Computed values

[PBEsol] MoPd₂ in Immm, orthorhombic: atomic volume = 14.5 Å3/atom
[r2SCAN] zinc-blende GaN in F-43m, -1.6% biaxial strain in the (001) plane: ΔE vs. the undeformed cell = 5.207 meV/atom, mean in-plane normal stress in the tension-positive convention = -4.589 GPa
[LDA] NbZr₂C in Cmcm, orthorhombic, biaxial ε∥ = +1%, (010) plane: DOS near EF (about ±0.2 eV) = 0.892 states/eV per atom
[rSCAN] V₆NbMo in Amm2, orthorhombic: DOS near EF (about ±0.2 eV) = 1.497 states/eV per atom
[MN15-L] In₂Ga₂N₃Sb in Amm2, orthorhombic (remark: doubtful): DOS near EF (about ±0.2 eV) = 0.148 states/eV per atom
[MACE-MPA-0 (machine-learned potential)] CsC2O2 in C2/m, -1.2% uniaxial strain along [010] (remark: doubtful: it relaxed to a cell whose proportions differ from the given one's by over 8%): atomic volume = 20.1 Å3/atom
[BLYP] SrAgGa₂Sn in Imm2, orthorhombic: atomic volume = 26.4 Å3/atom
[r2SCAN] KZn2GaSe4 in I-4: ΔEf = -0.78 eV atom⁻¹
[r2SCAN] 2H-YCuO₂ in P6₃/mmc, hexagonal, biaxial ε∥ = +0.5%, (0001) plane: atomic volume = 15.4 Å3/atom
[PBEsol] RbAg₃Te₂ in P-3m1, trigonal, biaxial ε∥ = -0.8%, (0001) plane: static dielectric constant ε0 = 8.1
[B1WC] ScSn3C3N in Pm, on the lattice of GaSn3C3N: computed direct band gap = 2.700 eV
[PBEsol] Ta4Hf3NbC4 in P1: longitudinal wave speed cL in a polycrystal = 5.174 km/s, S-wave velocity of the polycrystalline material = 2.839 km/s, θD from elastic constants = 387.5 K
[evGW0@r2SCAN] ordered In₀.₈Al₀.₂As in I-4, tetragonal: computed band gap = 0.79 eV
[PET-OMat-S (machine-learned potential)] TaNb3AsSb3 in Pmm2: ΔEf = -0.19 eV atom⁻¹
[r2SCAN+D4] RbCsGaF₅ in Pmmm, orthorhombic: atomic volume = 19.9 Å3/atom
[PBEsol] AgHgAlTe₃ in Cm, monoclinic: atomic volume = 31.4 Å3/atom
[HSE06] YNiLiSi₂ in I-4m2, tetragonal: DOS near EF (about ±0.2 eV) = 0.329 states/eV per atom, GH = 70.61 GPa, isotropic Young's modulus in the Voigt–Reuss–Hill (VRH) scheme = 172.6 GPa, C11 = 194.2 GPa, C12 = 53.16 GPa, C13 = 69.27 GPa
[PBEsol] BaPtAuGe₂ in I-4m2, tetragonal: ΔEf = -0.60 eV atom⁻¹
[mTASK] SrScAlTeSe₃ in Aem2, orthorhombic: computed band gap = 3.26 eV
[SevenNet-l3i5 (machine-learned potential)] perovskite GdScO₃, +3% [100] uniaxial strain, lateral dimensions fixed (remark: without LO-TO splitting): highest Γ-point phonon frequency = 603 cm-1 [measured: unstrained GdScO3 (Pnma): highest zone-centre phonon 669 cm⁻¹ (single crystal, polarized Raman scattering at room temperature)]
[PET-MAD-S 1.6+D3(BJ) (machine-learned potential)] Ba₂SrO₃ in P-3m1, trigonal: lowest Γ-point phonon frequency excluding acoustic modes (imaginary reported as negative) = 59.14 cm-1, κl,avg (300 K) = 3.445 W/(m K), lattice thermal conductivity perpendicular to the c axis at 300 K = 3.509 W/(m K), c-axis phonon thermal conductivity κph at T = 300 K = 3.316 W/(m K), isotopically pure lattice thermal conductivity κ_pure at 300 K, averaged over x, y and z = 3.452 W/(m K)
[LDA] ZrSi2-type HfGe₂, biaxial ε∥ = +0.75%, (001) plane: DOS near EF (about ±0.2 eV) = 0.287 states/eV per atom
[r2SCAN+D3(BJ)] BiSeCl in P6₃mc, hexagonal: atomic volume = 29.7 Å3/atom
[r2SCAN] Ti3Ru in P4/mmm: density = 6.436 g/cm^3, average nearest-neighbor distance ⟨dNN⟩ = 2.694 Å, unit-cell edge length a = 3.064 Å, cell length c = 6.724 Å, mean distance between the Ti site and its first-shell neighbors = 2.908 Å
[revTPSS] NaRhTe2 in R3m: atomic volume = 25.5 Å3/atom
[r2SCAN] Mo₃Al₂GaSb₃ in Fmm2, orthorhombic: atomic volume = 17.1 Å3/atom
[r2SCAN] SnSi7 in P-4m2, +1.2% biaxial strain in the (001) plane: unit-cell edge length a = 3.987 Å, cell length c = 11.09 Å, density = 2.971 g/cm^3, average nearest-neighbor distance ⟨dNN⟩ = 2.407 Å, shortest Si–X distance (X in the first shell) = 2.382 Å, largest Si–ligand distance in the first coordination shell = 2.552 Å
[PET-OMat-S (machine-learned potential)] Ti₂CoPtNi₂Zn₂ in C222, orthorhombic: atomic volume = 13.2 Å3/atom
[HISS] TiRhCu4 in F-43m: atomic volume = 12.6 Å3/atom
[HSE06] K4H2ClBr in P2/m, +3% biaxial strain in the (001) plane: largest K–ligand distance in the first coordination shell = 3.246 Å, out-of-plane strain ε⊥ for the (001) orientation = -2.165 %
[PBEsol] rhombohedral perovskite KNbO₃, +1.5% [1-100] uniaxial strain: atomic volume = 12.9 Å3/atom [measured: unstrained KNbO3 (P4mm): volume 12.98 Å³/atom (diffraction)]
[PET-OMAD-S (machine-learned potential)] calcite LuBO₃ in R-3c, rhombohedral: compression modulus = 110 GPa